First-principles data

| Formula | Space group | System | Functional | Remark | Result | observed |
|---|---|---|---|---|---|---|
| TlSbTeSe | P21/m | - | DFT-HSE06 | - | calculated lowest direct bandgap 0.92 eV | - |
| Ag2HgSiTe4 | Pmn21 | - | DFT-HSE06 | - | calculated lowest direct bandgap 0.79 eV | - |
| As5Te7I | Cm | - | DFT-HSE06 | - | calculated lowest direct bandgap 0.78 eV | - |
| Hg2ZnWO6 | R-3 | - | DFT-HSE06 | - | calculated lowest direct bandgap 2.78 eV | - |
| diiron trioxide (Fe2O3) | P-1 | - | r²SCAN+U | - | calculated lowest direct bandgap 1.88 eV | Fe2O3 (corundum, R-3c): smallest direct gap 2.58 eV (photoelectrochemical spectral response) |
| TlCoF6 | P-1 | - | DFT-HSE06 | - | calculated lowest direct bandgap 3.74 eV; crystal density 5.32 g/cm3 | - |
| ThCl2F2 | Cmcm | - | r²SCAN+rVV10 | - | calculated lowest direct bandgap 3.96 eV | - |
| CuBeAlSe3 | C222 | no spin | DFT-HSE06 | - | calculated lowest direct bandgap 2.58 eV; crystal density 4.61 g/cm3 | - |
| BiNbO4 | Cmc21 | - | DFT-HSE06 | - | calculated lowest direct bandgap 3.90 eV | BiNbO4 (P-1): band gap 3.36 eV (powder, diffuse reflectance) |
| sodium ferrite (NaFeO2) | C2 | - | r²SCAN+U | - | calculated lowest direct bandgap 3.57 eV | - |
| Cs3ZnCl5 | I4/mcm | - | r²SCAN+rVV10 | - | calculated lowest direct bandgap 5.07 eV | - |
| Lu2NiTiO6 | R3 | - | r²SCAN+U | - | calculated lowest direct bandgap 3.59 eV | - |
| NaCl-type calcium monotelluride | - | - | HSEsol | - | calculated lowest direct bandgap 3.43 eV; bandgap calculated with spin–orbit coupling (SOC) 1.87 eV; crystal density 4.41 g/cm3; energy relative to competing phases -952 meV per atom | optical gap 4.1 eV, density 4.33 g/cm³ (B1) |
| Y3O3(BO3) | R3c | - | DFT-HSE06 | - | calculated lowest direct bandgap 4.68 eV; crystal density 4.51 g/cm3 | - |
| SrFe2PdO5 | P4/mbm | - | DFT-r2SCAN | - | calculated lowest direct bandgap 0.82 eV | - |
| DyAgSe2 | P212121 | - | DFT-HSE06 | 4f levels left out | calculated lowest direct bandgap 1.99 eV | - |